Compound & Symmetry & experimental value & Functional & Remark & Result \\
\hline
Ca4MgIn5 & #123 & - & r2SCAN & - & CIE 1976 lightness 82; redness (a*) 9; b* 3; C*_ab 9 \\
HfNi3 & #166 & HfNi3 (P63/mmc): formation enthalpy -200 kJ/mol & r2SCAN & - & heat of formation -0.50 eV per atom \\
C6H8O6 & #4 & - & r2SCAN+rVV10 & - & d_NN(H–O) 0.97 Å; d_NN(C–H) 1.09 Å; d_NN(C–O) 1.21 Å \\
Sc3NiPt2Sn3 & #189 & - & r2SCAN & - & d_NN(Ni–Sn) 2.62 Å; d_NN(Pt–Sn) 2.77 Å; d_NN(Sc–Pt) 2.88 Å \\
Na2SeO4 & #70 & - & r2SCAN shifted to the HSE06 gap & - & lowest photon energy with direct absorption coefficient α_dir ≥ 1 μm⁻¹ 6.23 eV; calculated absorption edge offset above E_g 0.58 eV; lowest photon energy with direct absorption coefficient α_dir ≥ 10 μm⁻¹ 6.86 eV; coefficient of direct absorption for 589 nm light 0.00 per μm; ideal solar cell efficiency η (thickness L = 0.5 μm, direct absorption) 0.0 % \\
Y4Ni4Al & #12 & - & r2SCAN & - & number of electrons in occupied 4d states per Y atom 2.1; E_F-referenced center of mass of the occupied Y 4d partial DOS -2.04 eV; number of electrons in occupied 3d states per Ni atom 8.9; E_F-referenced center of mass of the occupied Ni 3d partial DOS -1.99 eV; number of electrons in occupied 3p states per Al atom 2.5; E_F-referenced center of mass of the occupied Al 3p partial DOS -2.63 eV \\
NaBaZr2F11 & #88 & - & r2SCAN shifted to the HSE06 gap & - & n(E ⊥ c) at 589 nm 1.55; c-axis refractive index at 589 nm 1.57 \\
LiCdPO4 & #62 & - & r2SCAN & - & V_zz(P) -1.84 ×10²¹ V/m²; η of the EFG at P 0.41 \\
TcAuAl2 & #123 & - & r2SCAN & - & number of electrons in occupied 4d states per Tc atom 6.6; E_F-referenced center of mass of the occupied Tc 4d partial DOS -2.16 eV; number of electrons in occupied 5d states per Au atom 9.5; E_F-referenced center of mass of the occupied Au 5d partial DOS -6.45 eV; number of electrons in occupied 3p states per Al atom 2.2; E_F-referenced center of mass of the occupied Al 3p partial DOS -4.66 eV \\
BaAg2SiTe3Se & #8 & - & r2SCAN+rVV10 & - & electron effective mass m* 0.42 m₀ \\
Sr2Zn4AlSi3 & #115 & - & r2SCAN & - & compression modulus 70 GPa \\
Ba2TbNbO6 & I4/m & - & HSE06 & 4f levels left out & calculated energy band gap 4.60 eV \\